Calculated properties

compound & space group & case & functional & remark & result & observed \\
\hline
lithium zinc arsenide & P6$_3$mc & - & WC & - & mean atomic volume 16 A^3/atom & - \\
Hf$_2$ZrSiC$_4$ & P3m1 & P3m1 order with 40% unlike pairs & GW (G₀W₀@HSE06) & - & theoretical band gap 1.8 eV & - \\
Li$_4$Sr$_4$Bi$_3$Sb & I4mm & - & r²SCAN & doubtful & effective mass of electrons 0.53 mₑ & - \\
Ba$_3$SrAu$_2$O & C2/m & +0.5% uniaxial strain along [010] & GGA-PBEsol & doubtful: it relaxed to a cell whose proportions differ from the given one's by over 8% & mean density of states in a window of roughly ±0.2 eV centred on E$_F$ 0.744 states/eV per atom; strain energy per atom 0.002 meV/atom; longitudinal stress in uniaxial tension (+) or compression (−) 0.153 GPa & - \\
LaNi & Cmcm & - & r²SCAN & - & mean density of states in a window of roughly ±0.2 eV centred on E$_F$ 0.824 states/eV per atom; mean carrier speed at the Fermi energy 3.999 10⁵ m/s & - \\
NiAs-type vanadium(II) sulfide & - & at 2.5 GPa & HSE & - & theoretical band gap 0.0 eV & - \\
In$_2$GaBNP$_3$ & P1 & +2% biaxial strain in the (010) plane & GGA-PBEsol & - & mean atomic volume 18 A^3/atom & - \\
VMnCo$_4$Ga$_2$ & R3m & R3m order with 25% unlike pairs & GGA-PBEsol & - & mean density of states in a window of roughly ±0.4 eV centred on E$_F$ 0.731 states/eV per atom; spin polarization near E$_F$ 33.88 %; largest single-site spin moment (m$_{max}$) 2.932 μB; ΔE relative to the R$\bar{3}$m ordered structure (100% unlike pairs) 59.01 meV/atom & - \\
Na$_6$AsPS$_8$ & Pm & +2% uniaxial strain along [001], other dimensions held & PBE0 & - & theoretical band gap 4.1 eV & - \\
Te2SeSO8 & Cm, no. 8 & -0.5% [010] uniaxial strain & GGA-PBEsol & - & mean atomic volume 15 A^3/atom & - \\
Sr$_2$RuCuZn$_6$ & C2/m & +3% biaxial strain in the (001) plane, other dimensions held & r²SCAN & - & theoretical band gap 0.0 eV & - \\
MgScPt2Ga2 & P-3m1 & - & PET-MAD-S 1.6 (machine-learned potential) & - & bulk modulus K 112 GPa & - \\
lanthanum oxide bromide & P4/nmm & - & r²SCAN & - & theoretical minimum direct band gap 4.643 eV & optical gap = 5.35 eV (powder, diffuse reflectance edge) \\
Y3GaO6 & Cmc21 & +2.4% uniaxial strain along [100], other dimensions held & r²SCAN & doubtful & harmonic mean of the directional hole effective masses 1.901 mₑ & - \\
Ca$_2$LaAgSe$_4$ & Cmmm & - & PET-OMAD-S (machine-learned potential) & - & enthalpy of formation -1.6 eV per atom & - \\
Hf$_3$TaSn$_2$ & P$\bar{3}$m1 & - & r²SCAN & - & bulk modulus K 135 GPa & - \\
Cu2CdSnTe4 & I-42m & +3% uniaxial strain along [100], other dimensions held & r²SCAN & - & mean nearest-neighbour (NN) spacing 2.672 Å; d$_{min}$(Te–first shell) 2.612 Å; maximum first-shell bond length around tellurium 2.872 Å & - \\
BaIrSn & P4/nmm & - & r²SCAN & - & mean density of states in a window of roughly ±0.2 eV centred on E$_F$ 0.612 states/eV per atom & - \\
stannic sulfide & R$\bar{3}$m & - & rev-vdW-DF2 & - & mean atomic volume 23 A^3/atom & - \\
Mg$_3$NbIr$_4$ & Cmmm & - & GGA-PBEsol & - & mean atomic volume 15 A^3/atom & - \\
C$_9$H$_{11}$ClN$_2$O & P$\bar{1}$ & at 1 GPa & HISS & doubtful & harmonic mean of the directional hole effective masses 1.559 mₑ & - \\
K$_2$CaBr$_4$ & I4/mmm & - & r²SCAN & - & harmonic mean of the directional hole effective masses 1.907 mₑ & - \\
CV2 & P-3m1 & -1% biaxial strain in the (11-20) plane & r²SCAN & - & mean atomic volume 11 A^3/atom & unstrained CV2 (Pbcn): volume = 10.99 Å³/atom (diffraction) \\
hexagonal-diamond Ge & P63/mmc & +4.5% shear strain between [0001] and [1-100] & LDA & - & theoretical band gap 0.0 eV & - \\